Calculated properties

Task: estimate the PBEsol result for Mg5AgAuZn5 [Pm].
Answer: volume per atom 17.7 Å³/atom

Q: What does non-SCC DFTB (tight binding) give for β-Si<sub>3</sub>N<sub>4</sub> [P6<sub>3</sub>/m]?
A: The volume per atom is 10.5 Å³/atom.
Experimentally, it has a volume of 10.40 Å³/atom (295 K, diffraction).

Q: What does LDA give for C54 TiSi<sub>2</sub>?
A: The volume per atom is 13.5 Å³/atom.
When it is measured, the volume is 14.14 Å³/atom (diffraction).

Task: estimate the PET-OMat-S (machine-learned potential) result for LiSbSe<sub>2</sub> [P2<sub>1</sub>/m] (remark: doubtful).
Answer: volume per atom 24.2 Å³/atom

Q: What does optB88-vdW give for chalcopyrite ZnSnAs<sub>2</sub> [I-42d]?
A: The volume per atom is 26.8 Å³/atom.
In experiments on ZnSnAs2 (I-42d), the volume is 25.04 Å³/atom (diffraction).

Q: What does r2SCAN+rVV10 give for Ba5SrGaBiO2 [Pmm2]?
A: The volume per atom is 30.9 Å³/atom.

Q: What does PBE give for ZnBi [Pbca]?
A: The volume per atom is 28.3 Å³/atom.
Experiment gives ZnBi (P63mc) a volume of 33.44 Å³/atom (diffraction).

Q: What does r2SCAN+rVV10 give for α-SrSi<sub>2</sub>?
A: The volume per atom is 23.1 Å³/atom.
When it is measured, the volume is 23.26 Å³/atom (diffraction).